crystal & space group & system & expt. & method & transverse speed of sound in a polycrystal [km/s] & elastic Debye temperature [K] \\
\hline
ZnCr$_2$O$_4$ & No. 141 & - & - & DFT (r2SCAN) & 3.794 & 582.6 \\
GaAlPSb & Pmm2 & - & - & DFT-PBEsol & 2.954 & 337.5 \\
wurtzite GaP & No. 186 & - & GaP (F-43m): transverse speed of sound = 3.75 km/s; GaP (cubic, F-43m): Debye temperature = 445 K (300 K) & DFT (r2SCAN) & 3.745 & 453.2 \\
InGaAlP3 & P3m1 & - & - & DFT-PBEsol & 3.288 & 389.4 \\
ordered AlP$_{0.6}$As$_{0.4}$ & No. 119 & - & - & DFT (LDA) & 3.943 & 473.9 \\
spinel ZnIn2O4 & Fd-3m & - & - & DFT-PBE & 2.998 & 421.9 \\
α-WSi$_2$ & - & - & Debye temperature = 625 K (single crystal, from elastic constants, from pulse-echo elastic constants at room temperature) & DFT-PBEsol & 4.482 & 618.0 \\
cubic perovskite PbTiO$_3$ & - & started as Pmmm & PbTiO3 (P4mm): Debye temperature = 337 K (polycrystal, calorimetric, specific heat) & DFT-PBE & 3.362 & 480.3 \\
ordered In$_{0.5}$Al$_{0.5}$Bi & No. 38 & - & - & DFT (r2SCAN) & 1.671 & 181.5 \\
ordered ZnSe$_{0.5}$Te$_{0.5}$ & No. 31 & - & - & DFT-PBEsol & 2.134 & 242.5 \\
fcc Al & - & - & transverse speed of sound = 3.13 km/s (fcc, resonant ultrasound spectroscopy), Debye temperature = 398 K (representative value) & DFT-PBEsol & 3.544 & 466.9 \\
Li$_2$PbO$_2$ & No. 19 & - & - & DFT-PBEsol & 1.835 & 256.8 \\
B2 MgY & Pm-3m & started as Pmma & - & RPBE & 2.649 & 286.7 \\
Al$_3$As$_2$Sb & No. 156 & - & - & DFT (r2SCAN) & 3.192 & 361.0 \\
NaMgF3 & Pm-3m & - & - & DFT-PBEsol & 3.914 & 566.2 \\
Pt$_2$NiZn & No. 12 & - & - & DFT (LDA) & 2.371 & 335.6 \\